First-principles data

formula; symmetry; system; functional; remark; result; experiment
NbWV2O8; P2/m; -; DFT-PBE; -; "lattice parameter a 4.747 Å; lattice constant b 2.937 Å; length of lattice vector c 9.493 Å; mass density 6.358 g/cm^3; mean nearest-neighbour distance 1.972 Å; interaxial angle β in the conventional cell 91.31 deg"; -
GeC (germanium carbide); -; ultrathin sheet, uniaxial strain of +1.6% parallel to the shortest primitive vector; GFN1-xTB (tight binding); -; lowest q = 0 optical phonon frequency ν_opt (minus sign if imaginary) 230.6 cm-1; -
AuSbO2; R-3m; -; PET-OMat-S (machine-learned potential); -; lowest q = 0 optical phonon frequency ν_opt (minus sign if imaginary) -84.94 cm-1; -
PbSe; -; sheet, +2.4% biaxial strain in its plane; HSE06@PBE; -; theoretical lowest direct bandgap 1.744 eV; -
Al2NP; P-4m2; -; DFT-PBEsol; doubtful; DOS within ~0.2 eV of EF 0.089 states/eV per atom; -
Pb6SSe2Te3; C2/m; -; DFT (LDA); doubtful; reciprocal of the direction-averaged inverse hole effective mass 0.095 mₑ; -
PdNb2S3Se3; -; sheet, +4.8% biaxial strain in its plane; DFT-PBEsol; doubtful; WF 5.54 eV; -
Ni2Cu; I4/mmm; under biaxial strain of +2% in the (001) plane; TPSS; -; net spin moment 0.32 μB per atom; -
Hf4Ti4Si5; Cmmm; under biaxial strain of -1.5% in the (001) plane; MACE-MPA-0 (machine-learned potential); doubtful: it relaxed to a cell whose proportions differ from the given one's by over 8%; mean atomic volume 18.2 Å3/atom; -
InGaSSe; -; ultrathin sheet, ε_biax = +3% in plane; r2SCAN+D4; -; electron affinity χ 4.70 eV; -
SrNb2O6 (strontium metaniobate); P4/mmm; -; DFT-PBEsol; -; theoretical bandgap 1.48 eV; SrNb2O6 (P21/c): band gap = 4.18 eV (powder, UV-vis diffuse reflectance absorption edge)
TlInAsBr; Fmmm; +2% biaxial strain in the (100) plane, other dimensions held; DFT-PBE; -; "D(EF) 0.147 states/eV per atom; energy relative to the unstrained structure 2.453 meV/atom; average in-plane stress (tensile positive) 0.665 GPa"; -
AlGa3P3N; R3m; -; HSEsol; -; theoretical bandgap 0.76 eV; -
Li2CuTeS3I; Cm; +2% equibiaxial strain in (010), other strain components zero; PBE+D3; -; effective mass of electrons 0.40 mₑ; -
Fe2CoPd; P4/mmm; -4.5% biaxial strain in the (001) plane; vdW-DF-cx; -; net spin moment 1.81 μB per atom; -
KLaTi2O6; I-42m; under uniaxial strain of +2% in the [001] direction; DFT-PBEsol; -; theoretical lowest direct bandgap 1.994 eV; -